formula; symmetry; case; theory; calculated minimum direct band gap [eV]; observed
ScLaO3; R-3c, rhombohedral; constrained to the LaAlO3 lattice; HSE06; 6.260; unstrained ScLaO3 (Pnma): band gap 6.0 eV (onset of optical conductivity)